At the HSE06+D3 level, chalcopyrite As2SnZn [No. 122] shows a volume per atom of 24 Å3/atom. Experimentally, As2SnZn (I-42d) has a volume of 25.04 Å³/atom (diffraction).

At the optB88-vdW level, AlTe2 [No. 12] shows a volume per atom of 32 Å3/atom.

According to DFT-r2SCAN, CaPd3 [P63/mmc] (no spin) has a volume per atom of 17 Å3/atom.

According to r2SCAN+rVV10, AuBaLa [No. 186] has a volume per atom of 41 Å3/atom.

At the r2SCAN+rVV10 level, BaLiSb [No. 62] shows a volume per atom of 30 Å3/atom. Experiment gives BaLiSb (P63/mmc) a volume of 31.22 Å³/atom (293 K, diffraction).

According to DFT-r2SCAN, CdTaF7 [Imma] has a volume per atom of 19 Å3/atom.

According to DFT-PBE, AcBiPdTe [No. 129] has a volume per atom of 29 Å3/atom.

At the optB86b-vdW level, F9PbSb [No. 15] shows a volume per atom of 14 Å3/atom.